{"compound": "CsFe2In9", "space_group": "No. 65", "method": "PBE", "a-axis lattice constant [Å]": 9.023, "b [Å]": 15.79, "length of lattice vector c [Å]": 4.295}
{"compound": "Sn3GeO8", "space_group": "C2/m", "system": "-1.6% uniaxial strain along [010]", "method": "PET-OMat-S (machine-learned potential)", "cell volume per atom [Å³/atom]": 11.8}
{"compound": "ZrS2", "space_group": "Pca21", "system": "-0.75% uniaxial strain along [100]", "method": "r²SCAN", "cell volume per atom [Å³/atom]": 20.2}
{"compound": "Fe4Pd", "space_group": "R-3m", "method": "EAM (force field)", "modulus of rigidity (Hill average) [GPa]": 71.16, "VRH-averaged elastic modulus E [GPa]": 189.0, "elastic stiffness coefficient c11 [GPa]": 303.6, "elastic stiffness coefficient c12 [GPa]": 134.2, "elastic stiffness coefficient c13 [GPa]": 111.6, "elastic stiffness coefficient c33 [GPa]": 324.8}
{"compound": "Hf2GeSiO8", "space_group": "No. 156", "method": "r²SCAN", "calculated smallest direct gap [eV]": 4.377}
{"compound": "Ti4FeS8", "space_group": "No. 12", "system": "at 5 GPa", "method": "LDA", "density of states N(E) averaged over approximately E_F ± 0.4 eV [states/eV per atom]": 0.486}
{"compound": "V2MnCoBi2", "space_group": "R3m", "method": "PBE", "modulus of rigidity (Hill average) [GPa]": 30.37, "VRH-averaged elastic modulus E [GPa]": 84.61, "elastic stiffness coefficient c11 [GPa]": 168.1, "elastic stiffness coefficient c12 [GPa]": 107.1, "elastic stiffness coefficient c13 [GPa]": 115.0}
{"compound": "SnGeSe4", "space_group": "No. 82", "method": "PBE", "remark": "without LO-TO splitting", "ω_max(Γ) [cm^-1]": 269}
{"compound": "BaSrHf2O6", "space_group": "Pmm2", "method": "r²SCAN", "remark": "doubtful", "directional harmonic mean hole mass ⟨1/m_h*⟩⁻¹ [m_e]": 1.319}
{"compound": "Li2BiSbO6", "space_group": "R3", "system": "+1.6% biaxial strain in the (0001) plane, other dimensions held", "method": "LDA", "remark": "doubtful", "directional harmonic mean hole mass ⟨1/m_h*⟩⁻¹ [m_e]": 3.219}
{"compound": "Zn3Al2Ge3N8", "space_group": "No. 35", "system": "under biaxial strain of +0.75% in the (001) plane", "method": "PBEsol", "a-axis lattice constant [Å]": 6.415, "b [Å]": 6.419, "length of lattice vector c [Å]": 8.817, "density [g/cm³]": 5.307, "mean NN distance [Å]": 1.861, "d_min(Al–first shell) [Å]": 1.797}
{"compound": "Tl4NiF7", "space_group": "No. 216", "method": "PBE+U", "largest local magnetic moment (spin contribution) [μB]": 1.770}
{"compound": "Heusler TiNi2In", "system": "under biaxial strain of -0.75% in the (001) plane", "method": "MACE-MPA-0 (machine-learned potential)", "energy relative to the unstrained structure [meV atom⁻¹]": 0.415, "direction-averaged in-plane stress σ_ip (positive for tension) [GPa]": -0.599}
{"compound": "PtPdSi2", "space_group": "No. 26", "system": "under biaxial strain of -3% in the (001) plane", "method": "PBE", "cell volume per atom [Å³/atom]": 14.9}
{"compound": "CoAl", "space_group": "P213", "method": "PBEsol", "min. optical phonon freq. at Γ (imag. as negative) [cm^-1]": 140.8}
{"compound": "In2GaAlS6", "space_group": "R3", "system": "R3 order with 100% unlike pairs", "method": "PW91", "calculated energy gap [eV]": 0.96}
{"compound": "Ag14Co2O9", "space_group": "No. 147", "method": "PBE+U", "heat of formation [eV atom⁻¹]": -0.34}
{"compound": "InGaAs2", "space_group": "No. 156", "method": "PET-OMAD-S (machine-learned potential)", "heat of formation [eV atom⁻¹]": -0.23}
{"compound": "NdGdV2O6", "space_group": "P4/mmm", "method": "MACE-MPA-0 (machine-learned potential)", "min. optical phonon freq. at Γ (imag. as negative) [cm^-1]": -141.7}
{"compound": "HgCdTe2", "space_group": "No. 115", "method": "LDA", "heat of formation [eV atom⁻¹]": -0.25}
{"compound": "TaNb4As5", "space_group": "C2/m", "method": "r²SCAN", "density [g/cm³]": 8.382, "mean NN distance [Å]": 2.622, "a-axis lattice constant [Å]": 12.00, "b [Å]": 3.491, "length of lattice vector c [Å]": 9.755, "interaxial angle β in the conventional cell [degrees]": 115.9}
{"compound": "SiC4", "space_group": "No. 160", "system": "under biaxial strain of +2% in the (0001) plane", "method": "PBE", "a-axis lattice constant [Å]": 2.832, "length of lattice vector c [Å]": 34.06, "density [g/cm³]": 3.206, "mean NN distance [Å]": 1.626, "d_min(C–first shell) [Å]": 1.524, "maximum distance from C to its first-shell neighbors [Å]": 1.862}
{"compound": "B2PN", "system": "2D slab, -0.8% uniaxial strain along the shortest lattice vector", "method": "PBE", "a-axis lattice constant [Å]": 2.811, "b [Å]": 5.064, "mean NN distance [Å]": 1.560, "vertical height h between the lowest and highest atoms [Å]": 0.000, "d_min(N–first shell) [Å]": 1.458, "maximum distance from N to its first-shell neighbors [Å]": 1.546}
{"compound": "NaLi3H4", "space_group": "Pmmm", "system": "+1.5% biaxial strain in the (100) plane", "method": "HSE06@PBE", "calculated energy gap [eV]": 4.25}
{"compound": "CaMoO3", "space_group": "No. 63", "system": "under biaxial strain of -4.5% in the (001) plane", "method": "PET-OMat-S (machine-learned potential)", "remark": "doubtful: it relaxed to a cell whose proportions differ from the given one's by over 8%", "cell volume per atom [Å³/atom]": 11.5, "expt.": "unstrained CaMoO3 (Pnma): volume 11.84 Å³/atom (diffraction)"}
{"compound": "IrCuAl3", "space_group": "No. 156", "system": "under biaxial strain of -3.6% in the (10-10) plane", "method": "PBEsol", "density of states N(E) averaged over approximately E_F ± 0.2 eV [states/eV per atom]": 0.210}
{"compound": "CuZnInSb2", "space_group": "Pmmm", "system": "at 1.5 GPa", "method": "PBE", "remark": "doubtful", "DOS at the Fermi level [states/eV per atom]": 0.440}
{"compound": "Ca2TiMnO6", "space_group": "No. 225", "method": "PBEsol", "remark": "not the ground state", "Poisson's ratio (Voigt–Reuss–Hill average)": 0.260, "longitudinal acoustic velocity (polycrystalline average) [km s⁻¹]": 8.943, "transverse acoustic velocity v_T in polycrystalline form [km s⁻¹]": 5.090, "Debye temperature Θ_D from the average sound velocity [K]": 763.2}
{"compound": "MgZnO2", "space_group": "No. 166", "system": "under biaxial strain of -0.75% in the (0001) plane", "method": "WC", "calculated energy gap [eV]": 2.40, "expt.": "Mg0.5Zn0.5O (alloy): band gap 4.5 eV (film)"}
{"compound": "GaB3PSb2As", "space_group": "No. 6", "method": "PET-OMat-S (machine-learned potential)", "modulus of rigidity (Hill average) [GPa]": 61.84, "VRH-averaged elastic modulus E [GPa]": 151.5, "Poisson's ratio (Voigt–Reuss–Hill average)": 0.225, "empirical-model Hv [GPa]": 9.337, "longitudinal acoustic velocity (polycrystalline average) [km s⁻¹]": 5.730, "transverse acoustic velocity v_T in polycrystalline form [km s⁻¹]": 3.412}
{"compound": "HfZr2TiO8", "space_group": "P2", "method": "PBEsol+U", "remark": "doubtful", "directional harmonic mean hole mass ⟨1/m_h*⟩⁻¹ [m_e]": 2.916}
{"compound": "Zn4Se2TeS", "space_group": "No. 25", "method": "r²SCAN", "energy difference ΔE with respect to the I-42m ordered configuration [meV atom⁻¹]": 4.306}